Simulation summary

We ran r2SCAN meta-GGA on a Nb dopant on a Sn site (Nb_Sn) (next to 2 S and 4 Te) in TiSn₃S₄Te₄ [C2] (on 1 of 6 sublattice sites) and found that its density of states within about 0.4 eV of the Fermi energy is 0.330 states/eV per atom.

We ran HSE12s on CSi₃ [Pmmn] and found that its density of states within about 0.4 eV of the Fermi energy is 0.035 states/eV per atom.

When the neutral Ni vacancy (V_Ni) (site 2 of 4) in Ca₃LaNi₈ [R3m] (36-atom supercell) is calculated with r2SCAN meta-GGA, the density of states within about 0.4 eV of the Fermi energy is 0.742 states/eV per atom.

When Cu2Sb-type MnAlGe [P4/nmm] is calculated with DFT (PBEsol), the density of states within about 0.4 eV of the Fermi energy is 0.560 states/eV per atom, the spin polarization P close to the Fermi level is -41.13 % and the largest atomic spin magnetic moment is 1.757 μB. Experimentally, it has an ordered moment of 1.4 μB (powder, for Mn, neutron diffraction).

We ran DFT-LDA on In₄Al₄S₇I [Cm] (pair in the far arrangement) and found that its density of states within about 0.4 eV of the Fermi energy is 0.059 states/eV per atom.

When a Sb dopant on a S site (Sb_S) (site 5 of 10) in Ta₂NbMo₂S₁₀ [P1] (on 1 of 20 sublattice sites) is calculated with rVV10, the density of states within about 0.4 eV of the Fermi energy is 0.458 states/eV per atom.

When a neutral Hf antisite on the Sb site (Hf_Sb) in half-Heusler HfRuSb (24-atom supercell) is calculated with r2SCAN meta-GGA, the density of states within about 0.4 eV of the Fermi energy is 0.799 states/eV per atom.

We ran r2SCAN+SOC on a S dopant on a Te site (S_Te) (site 1 of 2) in Y₈BTe₄Se₃ [R3̄m] (on 1 of 8 sublattice sites) and found that its density of states within about 0.4 eV of the Fermi energy is 0.344 states/eV per atom.

When the neutral Te vacancy (V_Te) (site 1 of 2) in Y₈Sb₃PTe₄ [R3̄m] (32-atom supercell) is calculated with r2SCAN meta-GGA, the density of states within about 0.4 eV of the Fermi energy is 0.456 states/eV per atom.

When Sc6IrAg5 [Cmmm] is calculated with MVS, the density of states within about 0.4 eV of the Fermi energy is 0.769 states/eV per atom.

When neutral B at an interstitial site (Bᵢ) in La₂AgSi₂ [P4/mbm] (30-atom supercell) is calculated with r2SCAN meta-GGA, the density of states within about 0.4 eV of the Fermi energy is 0.490 states/eV per atom.

When a B dopant on a C site (B_C) (site 3 of 3) in Ta₃Mo₅C₄N₄ [Cm] (on 1 of 8 sublattice sites) is calculated with HSE06 hybrid DFT, the density of states within about 0.4 eV of the Fermi energy is 0.239 states/eV per atom.

We ran MS-PBEl on Ta₂Mo₅ [R3̄m] and found that its density of states within about 0.4 eV of the Fermi energy is 0.477 states/eV per atom.

We ran r2SCAN meta-GGA on a F dopant on an O site (F_O) in Sr₂TiOsO₆ [Fm3̄m] (on 1 of 18 sublattice sites) and found that its density of states within about 0.4 eV of the Fermi energy is 0.435 states/eV per atom.

When TiSnS₂Se₂ [Imm2] is calculated with optB88-vdW, the density of states within about 0.4 eV of the Fermi energy is 0.293 states/eV per atom.

We ran OFR2 on Fe3Ir [Fm-3m] and found that its density of states within about 0.4 eV of the Fermi energy is 0.657 states/eV per atom, its spin polarization P close to the Fermi level is 0.09 % and its largest atomic spin magnetic moment is 2.849 μB.

We ran mBEEF on a W dopant on a Nb site (W_Nb) (site 1 of 4) in Ta₂Nb₄As₃P₃ [Cm] (on 1 of 12 sublattice sites) and found that its density of states within about 0.4 eV of the Fermi energy is 0.256 states/eV per atom.

When a Mn dopant on an Ir site (Mn_Ir) (next to 1 Co and 6 La) in La₆Ir₂CoAu [R3] (on 1 of 6 sublattice sites) is calculated with DFT (PBEsol), the density of states within about 0.4 eV of the Fermi energy is 0.893 states/eV per atom, the spin polarization P close to the Fermi level is -7.95 %, the net spin magnetisation per cell is 2.367 μB and the largest atomic spin magnetic moment is 2.724 μB.

We ran HSEsol on Sr₃Pt₄Zn₄ [I4̄2m] and found that its density of states within about 0.4 eV of the Fermi energy is 0.294 states/eV per atom.

We ran DFT (PBEsol) on an Al dopant on an As site (Al_As) (site 2 of 3) in Sr₂MgCu₃As₄ [P4̄m2] (on 1 of 16 sublattice sites) and found that its density of states within about 0.4 eV of the Fermi energy is 0.189 states/eV per atom.

When a Pd dopant on a Hf site (Pd_Hf) in CdI2-type hafnium ditelluride (on 1 of 9 sublattice sites) is calculated with rVV10, the density of states within about 0.4 eV of the Fermi energy is 0.371 states/eV per atom.

We ran r2SCAN meta-GGA on a Pt dopant on a Pd site (Pt_Pd) (site 1 of 2) in Fe₂CoPd [P4/mmm] (x_Pt = 16.7%) and found that its density of states within about 0.4 eV of the Fermi energy is 0.558 states/eV per atom, its spin polarization P close to the Fermi level is -58.12 %, its net spin magnetisation per cell is 48.98 μB and its largest atomic spin magnetic moment is 3.221 μB.

When a Sn dopant on an As site (Sn_As) (9-fold site) in SrRh₆As₄ [P6̄m2] (on 1 of 12 sublattice sites) is calculated with r2SCAN+SOC, the density of states within about 0.4 eV of the Fermi energy is 0.474 states/eV per atom.

We ran r2SCAN+SOC on filled skutterudite LaRu4As12 [Im-3] and found that its density of states within about 0.4 eV of the Fermi energy is 0.430 states/eV per atom.

When CoPtNi2Al4 [I4/mmm] is calculated with optB88-vdW, the density of states within about 0.4 eV of the Fermi energy is 0.498 states/eV per atom, the spin polarization P close to the Fermi level is -10.81 % and the largest atomic spin magnetic moment is 0.610 μB.

We ran r2SCAN+D3(BJ) on Cu₄Li₃ [C2/m] and found that its density of states within about 0.4 eV of the Fermi energy is 0.283 states/eV per atom.

We ran r2SCAN meta-GGA on LuCrO₄ [I4₁/amd] and found that its density of states within about 0.4 eV of the Fermi energy is 0.336 states/eV per atom, its spin polarization P close to the Fermi level is 99.87 % and its largest atomic spin magnetic moment is 0.877 μB.

We ran DFT (PBEsol) on Zr₃CN [Imm2] and found that its density of states within about 0.4 eV of the Fermi energy is 0.434 states/eV per atom, its G_Hill is 118.9 GPa, its Young's modulus (Voigt–Reuss–Hill average) is 292.1 GPa, its mixing enthalpy with respect to Immm Zr₃N₂ and Immm Zr₃C₂ is -21.10 meV/atom, its polycrystalline Poisson's ratio ν (Hill average) is 0.229 and its longitudinal sound velocity vl (polycrystalline) is 7.099 km/s.

We ran vdW-DF on the neutral Ba vacancy (V_Ba) (14-fold site) in Ba₃In₃Ga₂ [P6₃/mmc] (32-atom supercell) and found that its density of states within about 0.4 eV of the Fermi energy is 0.548 states/eV per atom.

We ran HSEsol on Hf₃Zr₄TaN₈ [R3̄m] and found that its density of states within about 0.4 eV of the Fermi energy is 0.269 states/eV per atom.

When an Ag dopant on a Zn site (Ag_Zn) in Sc₄Ir₂PdZn [R3̄m] (on 1 of 4 sublattice sites) is calculated with DFT (PBEsol), the density of states within about 0.4 eV of the Fermi energy is 0.561 states/eV per atom.

We ran vdW-DF-cx on neutral C at an interstitial site (Cᵢ) in Ti₂AlSn [P4/mmm] (32-atom supercell) and found that its density of states within about 0.4 eV of the Fermi energy is 0.757 states/eV per atom.